Calculated properties

At the the bands' velocities (r2SCAN, with PBEsol's spin-orbit correction) level, Ta$_2$C (space group P$\bar{3}$1m, No. 162) shows a Drude plasma frequency from r2SCAN, SOC-corrected where applicable of 2.70 eV.
According to r2SCAN, FeTa$_3$S$_6$ (space group P6$_3$22, No. 182) has a volume per atom of 18 A^3/atom.
At the PBEsol, from the optical spectrum level, ZrNbC$_2$ (space group R$\bar{3}$m, No. 166) (wavelength: 633, thickness: 10) shows a plasma frequency ω$_p$ of the free electrons of 5.55 eV.
According to r2SCAN, CuZn2GaSe4 (space group I-4) has a volume per atom of 22 A^3/atom.
At the r2SCAN level, Gd$_3$InO$_6$ (space group R$\bar{3}$, No. 148) shows a largest atom-resolved magnetic moment of 6.84 Bohr magnetons, a μ_0M_s of 0.00 T and a lowest energy among non-FM spin configurations, referenced to FM of -3 meV per magnetic atom.
According to HSE06, LaCu$_3$S$_3$ (space group P$\bar{3}$1m, No. 162) has a ΔH$_f$ of -1.1 eV/atom.
At the r2SCANh level, Hf$_3$SnO$_8$ (space group P1, No. 1) shows a ΔH$_f$ of -3.3 eV/atom.
According to r2SCAN, La$_4$N$_3$H (space group Cmmm, No. 65) has a computed electronic band gap of 0.0 eV.
At the r2SCAN level, Ti$_3$GaC$_4$ (space group Pm$\bar{3}$m, No. 221) shows a middle principal plasma frequency normalised by the highest of 1, a solar absorptance α$_s$ (flat surface) of 43 %, a T$_{vis}$ (daylight, 10 nm thick film) of 23 %, a LSPR quality factor −ε′/ε″ (λ = 532 nm) of 0.00, a reflectivity at 532 nm of 51 % and a reflectance difference between polarizations at 532 nm of 0 points.
According to r2SCAN+U+rVV10, PbCuAsO$_4$ (space group P2/c, No. 13) has a bulk modulus of 48 GPa.
At the r2SCAN level, Ag$_2$ZnIn$_2$S$_5$ (space group Cm, No. 8) shows a mass density of 4.75 g/cm3, an E$_{hull}$ (compound itself excluded from the hull) of 21 meV atom⁻¹ and a cohesive energy per atom of 3.31 eV/atom.
According to r2SCAN+rVV10, the Ti$_3$O$_3$N$_2$(100) surface (space group Cmcm, No. 63) has a specific surface energy of 1.2 J/m².
According to r2SCAN, from the optical spectrum, rock salt ThS has a plasma frequency ω$_p$ of the free electrons of 5.83 eV.
In the lab, ScN (Fm-3m) shows a volume of 11.39 Å³/atom (diffraction). At the r2SCAN level, rock salt ScN (space group Fm$\bar{3}$m, No. 225) shows a volume per atom of 11 A^3/atom.
According to r2SCAN, Rb$_2$SrSnTe$_4$ (space group I$\bar{4}$2m, No. 121) has a magnetic moment of 0.0 μB/atom.
According to r2SCAN, intrinsic part, bands filled at 300 K, Pd$_{20}$Te$_7$ (space group R$\bar{3}$, No. 148) has a SHC for spin along the spin-current direction (r2SCAN) of 188 ħ/e S/cm and a r2SCAN SHC of 463 ħ/e S/cm.
At the G0W0@r2SCAN+U with spin-orbit coupling level, Y2MnFeO6 (space group P21/c) (start: r²SCAN+U) shows a G0W0(r2SCAN+U) quasiparticle gap including SOC of 2.17 eV and an energy separation between spin-up and spin-down CBMs from one-shot GW on r2SCAN+U with spin-orbit interaction of 0.00 eV.
According to r2SCAN+rVV10, ZnAlSbTe (space group Pmm2, No. 25) has a mass density of 4.94 g/cm3, an E$_{hull}$ (compound itself excluded from the hull) of 45 meV atom⁻¹ and a cohesive energy per atom of 3.02 eV/atom.
According to r2SCAN, Mo$_9$Se$_{11}$ (space group P6$_3$/m, No. 176) has a middle principal plasma frequency normalised by the highest of 1, a solar absorptance α$_s$ (flat surface) of 63 %, a T$_{vis}$ (daylight, 200 nm thick film) of 0.00 %, a LSPR quality factor −ε′/ε″ (λ = 555 nm) of 0.00, a reflectivity at 555 nm of 37 % and a reflectance difference between polarizations at 555 nm of 12 points.
As measured, GeO2 (crystalline, 4-coordinated Ge, P3121) has a refractive index of 1.708 (at 589 nm, mean over crystal directions if anisotropic). As measured, GeO2 (hexagonal, P3121) has a size of the birefringence of 0.04. According to r2SCANh, of the electrons alone, at long wavelengths, α-PbO2-type GeO$_2$ has an optical birefringence of 0.046 and an index of refraction (n) of 1.978.
When MoTe0.5Se1.5 (alloy, P63/mmc) is measured, the optical gap is 1.42 eV (1 layer, photoluminescence peak). According to G0W0@r2SCAN, ordered MoTe$_{0.5}$Se$_{1.5}$ (space group P3m1, No. 156) has an onset energy of fast electron-initiated impact ionization (G0W0) of 3.34 eV, a computed G0W0 band gap used for the impact ionization rates of 1.05 eV, a G0W0 onset energy for rapid impact ionization by hot holes of 3.6 eV and a G0W0 quasiparticle lifetime of electrons 15 eV above the conduction band minimum of 0.52 fs.
At the r2SCAN level, Ti4C3N (space group R-3m) shows a middle principal plasma frequency normalised by the highest of 1, a solar absorptance α$_s$ (flat surface) of 52 %, a T$_{vis}$ (daylight, 10 nm thick film) of 30 %, a LSPR quality factor −ε′/ε″ (λ = 800 nm) of 0.00, a reflectivity at 800 nm of 35 % and a reflectance difference between polarizations at 800 nm of 4 points.
According to the Boltzmann equation for a metal (r2SCAN, scaled by Ziman's formula, with PBEsol's spin-orbit correction), HfZr2C3 (space group P-3m1) has a Ziman resistivity ρ$_e$-ph at T = 77 K of 0.93 μΩ-cm.
According to Boltzmann equation in r2SCAN, MgBe2Se3 (space group Cc) has a Wigner coherence term as a fraction of the total lattice thermal conductivity at 300 K (r2SCAN, Boltzmann transport) of 0.98 %, an anisotropy factor κ$_{lat}$(max)/κ$_{lat}$(min) at T = 300 K from the BTE with the r2SCAN meta-GGA of 1.06, a smallest principal value of the lattice thermal conductivity tensor at 300 K calculated with the r²SCAN functional of 19.0 W/(m·K), a mean ratio of phonon line width to phonon frequency at 300 K (DFT-BTE, r2SCAN) of 0.60 % and a κ$_l$,avg (300 K, phonon BTE, r2SCAN) of 19.42 W/(m·K).